DFT results

At the r²SCAN level, Al8Fe4Mn (I4/mmm) shows a formation energy from the elements of -0.19 eV per atom. According to r²SCAN, AuNa5As2 (P63/mmc) has a magnetic moment per atom of 0.00 μ_B/atom. According to r2SCAN+rVV10, Cs2PdBr4 (P4/mmm) has a volume of 40.7 Å3/atom. At the PBE level, A15 Ti3Hg (Pm-3n) shows a modulus of elasticity in shear of 69 GPa and a Young's modulus of 174 GPa. According to r2SCAN+rVV10, Mo2Na3Br9 (Cm) has a formation energy from the elements of -1.18 eV per atom. According to r²SCAN, Fe2Mo4C (Fd-3m) has a largest atomic magnetic moment of 2.46 μ_B, a magnetization of 0.54 T, a spin polarization ratio at the Fermi energy (absolute value) of 10 % and an energy gain of the FM state over the most stable alternative spin configuration of 68 meV per magnetic atom. According to PBE, Ca2HfSnO6 (P21/m) has a formation energy from the elements of -2.79 eV per atom. At the r²SCAN level, GaTeI (Pnnm) shows a volumetric mass density of 4.75 g/cm³, an E_hull (compound itself excluded from the hull) of -30 meV atom⁻¹ and an E_coh of 2.63 eV per atom. In experiments on GaTeI (phase not stated), the density is 4.75 g/cm³. At the r²SCAN level, CaCu5-type Fe5Y shows a volumetric mass density of 6.80 g/cm³, an E_hull (compound itself excluded from the hull) of 21 meV atom⁻¹, an E_coh of 4.57 eV per atom and a density of states at the Fermi energy of 0.81 per eV per atom. At the HSE06 level, BiLaBa2O6 (Fm-3m) shows a volume of 17.1 Å3/atom. At the the Bethe-Salpeter equation (on r2SCAN's bands) level, Ta2Hf3O11 (P21/c) shows a Bethe-Salpeter binding energy Eb of the first singlet exciton of 0.466 eV, an E(first bright exciton) − E(S1) of 376 meV, an energy of the first non-dark singlet exciton relative to the lowest singlet of 97 meV and a ΔEST of 72.5 meV. At the PBE level, ZrTiO4 (I-4m2) shows a calculated bandgap energy of 2.22 eV. In the lab, ZrTiO4 (alloy, Pbcn) shows a band gap of 3.65 eV (diffuse reflectance at room temperature). According to r2SCAN+rVV10, Rb3LiBe4As4 (Cm) has a bulk modulus B0 of 24 GPa. At the PBE level, Be2Cu5Y3Si5 (Imm2) shows a formation energy from the elements of -0.53 eV per atom. According to r²SCAN, TcSc2O5 (C2/m) has a magnetic moment per atom of 0.38 μ_B/atom. According to r2SCAN+rVV10, Bi2Ni3S2 (Pmm2) has a formation energy from the elements of -0.24 eV per atom. At the r²SCAN level, LiScTi3O8 (R3m) shows a volumetric mass density of 3.50 g/cm³, an E_hull (compound itself excluded from the hull) of 107 meV atom⁻¹ and an E_coh of 6.48 eV per atom. At the r²SCAN level, RaZn2P2 (Pnma) shows a volumetric mass density of 6.31 g/cm³, an E_hull (compound itself excluded from the hull) of 7 meV atom⁻¹ and an E_coh of 3.00 eV per atom. At the PBE level, Al2Fe3Ti2 (P6/mmm) shows a volumetric mass density of 5.52 g/cm³, an E_hull (compound itself excluded from the hull) of 193 meV atom⁻¹, an E_coh of 4.85 eV per atom and a density of states at the Fermi energy of 0.76 per eV per atom. According to PBE, low-temperature Ir2LaSi2 has a modulus of elasticity in shear of 100 GPa and a Young's modulus of 244 GPa. At the r2SCAN+rVV10 level, WThO2N2 (I41) shows a volumetric mass density of 9.69 g/cm³ and an E_coh of 7.20 eV per atom. According to HSE06, CdAgTlSe2 (Pmc21) has a calculated bandgap energy of 1.48 eV. According to r²SCAN, Sr2RhSi3 (Fmmm) has a formation energy from the elements of -0.64 eV per atom. At the r²SCAN level, Sc6Hg2B (P-3m1) shows a formation energy from the elements of -0.33 eV per atom. According to r²SCAN, Sn4MoHf (P4/nbm) has a bulk modulus B0 of 101 GPa. According to r2SCAN+rVV10, Mo2W3Te6Cl6 (P31m) has a largest atomic magnetic moment of 1.97 μ_B, a magnetization of 0.00 T and an energy gain of the FM state over the most stable alternative spin configuration of -92 meV per magnetic atom. According to HSE06, Nb9O18I10 (C2/m) has a calculated smallest direct band-gap energy Eg,dir of 1.39 eV. At the RPBE against the same mixture level, Co2CsAs2 (I4/mmm) (compare: mixture) shows an energy above the competing-phase mixture (RPBE) of -64 meV atom⁻¹. According to HSE06, Zn3CdS4 (P-43m) has a calculated bandgap energy of 2.99 eV. Experiment gives Cd0.25Zn0.75S (alloy, P63mc) a band gap of 3.2 eV (film, optical absorption). According to r2SCAN+rVV10, MnBaTe2 (P4/nmm) has a volumetric mass density of 5.49 g/cm³ and an E_coh of 3.95 eV per atom. According to r²SCAN, Ni2LuB2 (C2/c) has a magnetic moment per atom of 0.00 μ_B/atom. At the r2SCAN+rVV10 level, Be2MgCs2Se4 (P42/mcm) shows a volumetric mass density of 4.48 g/cm³ and an E_coh of 3.60 eV per atom.